Calculated properties

Formula  Symmetry  Case  Functional  Remark  Result  measured
tiemannite (mercury selenide)  -  (110) surface, 11.1 Å film  HSE06 hybrid DFT  -  calculated Eg^dir 0.950 eV  bulk HgSe (F-43m): band gap 0.0 eV (zero-gap material)
Ge₂IrNiPd₂  P4̄m2  (001) surface, 12.7 Å film  r²SCAN+rVV10  doubtful: it includes the strain energy of another functional's geometry  surface energy γ 1.63 J/m²  -
ordered W₀.₅Mo₀.₅SSe  Cm  -  PBE+D3(BJ)  -  electron effective mass 0.55 mₑ  -
Ga4In4As3PSb4  P3m1  -  PET-OMat-S+D3(BJ) (machine-learned potential)  -  volume 28.3 Å^3/atom  -
hexagonal gadolinium chloride  -  (0001) surface, 4.1 Å film  GGA-PBE  -  ⟨dNN⟩ 2.739 angstrom; slab thickness between the outermost nuclei 2.994 angstrom; minimum atomic pair distance r_min 2.739 angstrom  -
CGe₃  P3m1  neutral C antisite on the Ge site (C_Ge) (next to 3 C), 36-atom cell  GFN1-xTB (tight binding)  -  electronic density of states near the Fermi level (within about 0.4 eV) 0.333 states/eV per atom  -
graphite (carbon)  P6₃/mmc  2D form, 3 layers  DFT-LDA  -  cleaving energy 0.19 J/m²  -
In₂NP  P3m1  (112̄0) surface, 5.7 Å film  GGA-PBEsol  -  surface energy γ 0.65 J/m²  -
C₂SiZr  R3m  neutral C antisite on the Zr site (C_Zr), under +3.6% of biaxial strain in the (0001) plane (on the ordered crystal's own axes), 28-atom cell, from the pure elements  GGA-PBE  doubtful: it includes the strain energy of another functional's geometry  ΔEf 4.13 eV  -
HfZrCN  R3m  (11-20) surface, 6.5 Å film  GGA-PBE  -  workfunction 3.30 eV  -
Ga3AlO6  Cm  neutral Al-on-Ga antisite (site 1 of 3), 30-atom cell, from the pure elements  MACE-MPA-0 (machine-learned potential)  -  ΔEf -2.93 eV  -
NaCl-type rubidium bromide  -  substitutional S impurity at the Br site (S_Br), 6.25% S  r2SCAN meta-GGA  -  total magnetic moment per cell 0.997 Bohr magnetons; largest single-site spin moment (m_max) 0.522 Bohr magnetons  -
FeNiO₂  P4/mmm  -  GGA-PBE  doubtful  electronic density of states near the Fermi level (within about 0.4 eV) 0.904 states/eV per atom; spin polarization near the Fermi level -76.40 %  -
rhombohedral indium oxide  -  -  r2SCAN meta-GGA  -  c44 66.42 GPa; νH 0.328; polycrystalline P-wave velocity 6.088 km/s; vt (polycrystal) 3.080 km/s; Debye temperature derived from elastic moduli 439.9 K  -
Cl₁₈GePb₃Si₂  R32  -  PBE+D3(BJ)  doubtful  hole effective mass (harmonic mean over directions) 3.374 mₑ  -
GeW  P2₁3  (001) surface, 7.5 Å film  GGA-PBEsol  -  workfunction 4.35 eV  -
normal spinel zinc orthostannate  -  substitutional N impurity at the O site (N_O), 6.25% N  BLYP+D3  -  total magnetic moment per cell 1 Bohr magnetons; largest single-site spin moment (m_max) 0.558 Bohr magnetons  -
MnP-type platinum monogermanide  -  (001) surface, 12.3 Å film  GGA-PBE  -  workfunction 4.57 eV  -
B2 CoFe  -  (110) surface, 7.9 Å film  DFT-LDA  -  electronic density of states near the Fermi level (within about 0.2 eV) 0.749 states/eV per atom; spin polarization near the Fermi level -52.47 %; largest single-site spin moment (m_max) 2.808 Bohr magnetons  -
CoRh  P6₃/mmc  (101̄0) surface, 9.0 Å film  GGA-PBEsol  -  ⟨dNN⟩ 2.506 angstrom; slab thickness between the outermost nuclei 7.781 angstrom; minimum atomic pair distance r_min 2.406 angstrom  -
antimony telluride  -  neutral Sb-site vacancy (V_Sb) in a sheet, 35-atom cell, Te-rich  WC  doubtful: it includes the strain energy of another functional's geometry  ΔEf 1.87 eV  -
Li₅Mg  P6̄2m  (101̄0) surface, 18.3 Å film  GGA-PBE  doubtful: it includes the strain energy of another functional's geometry  surface energy γ 0.52 J/m²  -
NaPSn  P6₃mc  (112̄0) surface, 7.9 Å film  GGA-PBE  -  surface energy γ 0.52 J/m²  -
cotunnite-type zirconia  -  -  SevenNet-l3i5 (machine-learned potential)  -  volume 10.5 Å^3/atom  ZrO2 (P21/c): volume 11.88 Å³/atom (diffraction)